t-CPPD (Ca2P2O7·2H2O) was studied in r2SCAN+rVV10, where its bulk modulus equals 54 GPa. Within rev-vdW-DF2, 2H-MoSe2 is found to have a volume of 20.5 Å³ per atom. Within PBEsol+DMFT at 600 K with a fixed double counting, intermetallic Zr2Mn3Ni in #166 is found to have a magnetic ions' share of the states at the poorer edge of the gap by DMFT, taken as 0 if there is no gap or a wide band sets it of 0.00 %. Ti3C2N in #71 was studied in r2SCAN, where its logarithmic mean energy of the phonons that couple in r2SCAN equals 45.8 meV, its London penetration depth without defects in r2SCAN equals 43 nm, its coherence length without defects in r2SCAN equals 1265 nm and its product of λ and the phonons' mean square energy in r2SCAN equals 1125 meV². β-Sr2SiO4 was studied in r2SCAN, where its net magnetic moment equals 0.00 μB per atom. YInS3 (yttrium indium sulfide) in #11 was studied in r2SCANh (remark: the crystal is unstable), where its energy to give off solid S equals 0.519 eV per S atom. BP in #225 was studied in r2SCAN, where its density equals 3.44 g/cm³, its energy above competing phases equals 1208 meV/atom, its cohesive energy equals 4.06 eV/atom and its states at Fermi level equals 0.35 per eV per atom. As measured, BP (cubic, F-43m) has a density of 2.9 g/cm³ (298 K). As measured, BP (zincblende, F-43m) has a cohesive energy of 5.2 eV per atom. Within r2SCAN, intermetallic ScZr in #187 is found to have a calculated band gap of 0.00 eV. B1 MgS was studied in r2SCAN+rVV10, where its bulk modulus equals 82 GPa. As measured, it has a bulk modulus of 78.9 GPa (powder, high-pressure equation of state). YAB (YAl3(BO3)4) in R32 was studied in r2SCAN, where its volume equals 9.0 Å³ per atom. In experiments on it, the volume is 9.02 Å³/atom (diffraction). SrCuBi in P63/mmc was studied in r2SCAN, where its volume equals 27.7 Å³ per atom. ErPSe4 in #142 was studied in r2SCAN, where its formation energy equals -0.96 eV per atom. Within rev-vdW-DF2, PtThSe2 (platinum thorium selenide) in #156 is found to have a density of 9.51 g/cm³ and an energy above competing phases of 234 meV/atom. Within r2SCAN, LuB2C in #55 is found to have a bulk modulus of 195 GPa. intermetallic Fe3Cd2 in #166 (u: 6.5, double counting: fixed, bands: pbesol, kelvin: 600) was studied in PBEsol+DMFT at 600 K with U = 6.5 eV and a fixed double counting, paramagnetic, where its paramagnet's gap by DMFT equals 0.0 eV, its paramagnet's largest lasting local moment along one axis by DMFT equals 1.94 μB and its largest instantaneous local moment along one axis by DMFT equals 2.41 μB. Mg2(BO3)F in Pnma was studied in r2SCAN+rVV10, where its shear modulus equals 64 GPa and its Young's modulus equals 167 GPa. Within r2SCAN, intermetallic Sc2Au2Sn in #127 is found to have a bulk modulus of 105 GPa. Within r2SCAN+rVV10, Rb2In2As2O in #12 is found to have a volume of 27.0 Å³ per atom. Within a photovoltaic cell's simulation (drift-diffusion, with HSE06's gap and AMSET on r2SCAN's bands), Ga3AlP4 (gallium aluminum phosphide) in #121 is found to have a cell efficiency under the laser at 638 nm of 0.00 %. Within G₀W₀@r2SCAN, zinc-blende AlAs in F-43m is found to have a least direct gap by G0W0 from r2SCAN of 3.16 eV and an excess of the least direct gap over the band gap by G0W0 from r2SCAN of 0.71 eV. In experiments on AlAs (F-43m), the smallest direct gap is 3.14 eV (zincblende, 300 K, transmission). NaCl-type InP was studied in r2SCAN, where its net magnetic moment equals 0.00 μB per atom. Within r2SCAN+U, Fe5(PO4)4 in #2 is found to have a calculated least direct gap of 0.72 eV. Within r2SCAN, Rb2AsS3 in #14 is found to have a shear modulus of 4 GPa and a Young's modulus of 10 GPa. Sr2BN2Cl in #62 was studied in r2SCAN, where its shear modulus equals 20 GPa and its Young's modulus equals 53 GPa. DyFe6GaGe5 in P-6m2 was studied in r2SCAN, where its shear modulus equals 83 GPa and its Young's modulus equals 204 GPa. Cu3SiTe4 in #121 was studied in r2SCAN+rVV10, where its net magnetic moment equals 0.00 μB per atom. Within r2SCAN, WMn3B4 (tungsten manganese boride) in #6 is found to have a net magnetic moment of 0.90 μB per atom. FeRh6B3 (iron rhodium boride) in #36 was studied in r2SCAN, where its net magnetic moment equals 0.49 μB per atom. Experiment gives FeRh6B3 (alloy, P63mc) a saturation moment per atom of 0.36 μB (magnetisation measurement). Within r2SCAN, Ti3VMo in R3m is found to have a shear modulus of 45 GPa and a Young's modulus of 121 GPa. Within derived from the RPA on the volume (on r2SCAN's orbitals), Hf2AlSi (hafnium aluminum silicide) in #38 is found to have a density by the RPA of 9.553 g/cm³. Within r2SCAN, Ba3SrI8 (barium strontium iodide) in #6 is found to have a density of 4.93 g/cm³, an energy above competing phases of 10 meV/atom and a cohesive energy of 3.54 eV/atom. Within r2SCAN+rVV10, the (100) facet of α-CdP2 is found to have a surface energy of 0.62 J/m².